Computed values

Formula, Symmetry, Case, Functional, Remark, Result, measured
tetragonal ScBiFe2O6 (scandium bismuth iron oxide), "P4/mmm, tetragonal", -, GGA-PBE, -, density of states within about 0.2 eV of the Fermi level 0.576 states/eV per atom; spin polarisation near the Fermi level -72.91 %; largest spin moment on one atom 2.284 μB, -
high quartz (silicon(IV) oxide), -, "-4.5% [1-100] uniaxial strain, lateral dimensions fixed", GGA-PBE, -, theoretical smallest direct gap 5.936 eV, "unstrained SiO2 (P42/mnm): optical gap 8.75 eV (single crystal, 290 K, optical absorption threshold)"
orthorhombic HfVTi2Si4 (hafnium vanadium titanium silicide), "Pmm2, orthorhombic", -, GGA-PBEsol, doubtful: it includes the strain energy of another functional's geometry, formation energy -0.5 eV/atom, -
orthorhombic WSnTe4 (tungsten tin telluride), "Pmn2_1, orthorhombic", -, r²SCAN+rVV10, -, density of states within about 0.4 eV of the Fermi level 0.492 states/eV per atom, -
trigonal ordered Na1.5Li1.5As, "P3m1, trigonal", -, PET-MAD-S 1.6 (machine-learned potential), -, bulk modulus 26 GPa, -
L10 FePt, P4/mmm, -, GGA-PBEsol, -, volume 13 Å³/atom, volume 13.80 Å³/atom (diffraction)
monoclinic Hf4CoCu intermetallic, "C2/m, monoclinic", "ε_[010] = -1.5%, uniaxial", GGA-PBE, -, lattice constant a 11.35 Å; lattice constant b 3.133 Å; lattice constant c 6.393 Å; density 12.74 g/cm³; mean distance to the nearest neighbour 2.777 Å; shortest distance from Cu to its first shell of neighbours 2.807 Å, -
orthorhombic Mn4NiZn5 intermetallic, "Cmmm, orthorhombic", "biaxial ε∥ = +1%, (001) plane", GGA-PBEsol, -, lattice constant a 4.165 Å; lattice constant b 20.79 Å; lattice constant c 2.872 Å; density 8.083 g/cm³; mean distance to the nearest neighbour 2.505 Å; shortest distance from Mn to its first shell of neighbours 2.533 Å, -
tetragonal TaAlN (tantalum aluminum nitride), "P4/nmm, tetragonal", -, GGA-PBE, without LO-TO splitting, highest zone-center phonon 613 cm-1, -
rhombohedral LiBiO3 (lithium bismuthate), "R-3c, rhombohedral", "biaxial ε∥ = -2%, (0001) plane", PBE0@PBE, -, theoretical band gap 2.3 eV, unstrained LiBiO3 (Pccn): optical gap 1.63 eV (diffuse reflectance)
orthorhombic AgCdInSb2 (silver cadmium indium antimonide), "Cmc2_1, orthorhombic", "biaxial ε∥ = +2%, (001) plane", GGA-PBE, -, longest distance from In to its first shell of neighbours 3.196 Å; strain normal to the (001) plane -2.279 %, -
hexagonal PtGe2 (platinum digermanide), "P6/mmm, hexagonal", -, r²SCAN, -, density of states within about 0.2 eV of the Fermi level 0.705 states/eV per atom; mean Fermi velocity 5.959 10⁵ m/s, -
monoclinic HfVMo2 intermetallic, "P2/m, monoclinic", -, GGA-PBEsol, -, volume 16 Å³/atom, -
cubic CoRuAl intermetallic, "F-43m, cubic", -, GGA-PBEsol, -, volume 15 Å³/atom, -
rhombohedral Zn2GeHfO6, "R3, rhombohedral", -, PBE0, -, theoretical smallest direct gap 5.545 eV, -
cubic MnSO4 (manganous sulfate), "F-43m, cubic", pressurized to 1.5 GPa, r²SCAN, -, lattice constant a 7.945 Å; density 2.000 g/cm³; mean distance to the nearest neighbour 1.547 Å; mean distance from the Mn site to its 4 nearest neighbours 1.980 Å, "MnSO4 (α, Cmcm) at ambient pressure: density 3.47 g/cm³ (X-ray density, from lattice constants)"
monoclinic AsGaY2N4, "Pm, monoclinic", -, GGA-PBEsol, -, electron effective mass 2.59 m_e, -
hexagonal PbVS3 (lead vanadium sulfide), "P6_3/mmc, hexagonal", -, r²SCAN+rVV10, doubtful: it includes the strain energy of another functional's geometry, formation energy -0.8 eV/atom, -
SnGe2SiO8, P2, -, GGA-PBEsol, doubtful, hole mass (harmonic mean over directions) 1.200 m_e, -
LiNiAl2, Fm-3m, on the lattice of LiIrAl2, SCAN, -, magnetic moment 0.0 μB/atom, -
cubic CsTlBr3 (cesium thallium bromide), "Pm-3m, cubic", -, GGA-PBEsol, -, volume 38 Å³/atom, -
cubic Sr3PbF8 (strontium lead fluoride), "Pm-3m, cubic", -, PBEsol+D3, -, lowest optical phonon at the zone centre (negative if imaginary) 95.51 cm⁻¹, -
rhombohedral ordered Mg0.2Zn0.8S, "R3m, rhombohedral", pressurized to 4 GPa, PET-MAD-S 1.6 (machine-learned potential), -, volume 19 Å³/atom, -
tetragonal TiCoCuPt intermetallic, "P4mm, tetragonal", -, GGA-PBEsol, -, "Drude plasma energy (along c) 1.506 eV; resistivity times mean free path, ρλ (mean over directions) 21.21 10⁻¹⁶ Ω m²; resistivity times mean free path, ρλ (in the basal plane) 15.79 10⁻¹⁶ Ω m²; resistivity times mean free path, ρλ (along c) 67.77 10⁻¹⁶ Ω m²", -
rhombohedral Ni4PdCuSn2 intermetallic, "R-3m, rhombohedral", -, r²SCAN, -, theoretical band gap 0.0 eV, -
FeNiSi2, Pmn21, -4.5% biaxial strain in the (001) plane, GGA-PBEsol, -, lattice constant a 2.797 Å; lattice constant b 5.059 Å; lattice constant c 6.226 Å; density 6.434 g/cm³; mean distance to the nearest neighbour 2.237 Å; shortest distance from Si to its first shell of neighbours 2.223 Å, -
trigonal LaScO3 (lanthanum scandium oxide), "P3m1, trigonal", -, GW (G₀W₀@PBEsol), -, theoretical smallest direct gap 5.674 eV, LaScO3 (Pnma): band gap 6.0 eV (onset of optical conductivity)
rhombohedral ordered GaTe0.5Se0.5, "R3m, rhombohedral", -, PET-OMAD-S+D3(BJ) (machine-learned potential), -, shear modulus (Hill average) 22.69 GPa; Young's modulus (Hill average) 56.57 GPa; elastic constant C11 86.01 GPa; elastic constant C12 25.44 GPa; elastic constant C13 16.18 GPa; elastic constant C33 56.63 GPa, -
orthorhombic ordered Cd0.5Zn0.5S0.5Se0.5, "Pmm2, orthorhombic", "biaxial ε∥ = -1%, (010) plane", GGA-PBE, without LO-TO splitting, highest zone-center phonon 259 cm-1, -
trigonal ZnPbSb4O12, "P-31m, trigonal", -, AM05, -, theoretical band gap 1.9 eV, -
rhombohedral ordered ZnS0.5Se0.5, "R3m, rhombohedral", pressurized to 1 GPa, GGA-PBEsol, -, hole mass (harmonic mean over directions) 0.280 m_e, -
orthorhombic NiSi (nickel monosilicide), "Pmmn, orthorhombic", "ε_[100] = -2.25%, uniaxial", r²SCAN, without LO-TO splitting, highest zone-center phonon 418 cm-1, "NiSi (Pnma): highest zone-centre phonon 398 cm⁻¹ (film, Raman scattering at room temperature)"